compound, space group, experiment, functional, result
niobium trisulfide-I, "P-1, no. 2", -, r2SCAN+D4, "electron density-of-states effective mass 1.26 m_0; smallest splitting between the lowest and next conduction bands near the conduction band minimum 0.02 eV; electron effective mass in the lightest direction 0.32 m_0; heaviest principal electron mass 4.31 m_0; vertical energy gap from the conduction band edge to the next band up 0.20 eV; m*_DOS,h 5.75 m_0"
Li6NiZn2Ge3, "Imm2, no. 44", -, r2SCAN meta-GGA, ΔEf -0.37 eV per atom
Ra2MgF6, "I4/mmm, no. 139", -, r2SCAN meta-GGA, net magnetic moment μ 0.00 μ_B/atom
silver dichromate (Ag2Cr2O7), "C2/m, no. 12", Ag2Cr2O7 (P-1): volume 13.74 Å³/atom (diffraction), r2SCAN+rVV10, atomic volume 14.0 Å³/atom